Simulation summary

Measurements on Mg0.25Zn0.75S (alloy, P63mc) find a band gap of 3.95 eV (film, 300 K, optical transmission). When ordered Mg0.25Zn0.75S (P3m1) ((0001)-plane biaxial strain: +3%) is calculated with PBEsol+D3(BJ), the calculated minimum vertical band gap is 2.043 eV.
We ran PET-MAD-S 1.6 (machine-learned potential) on In3AlNAs3 (P3m1) and found that its softest optical mode frequency at q = 0 (negative if unstable) is 37.19 1/cm.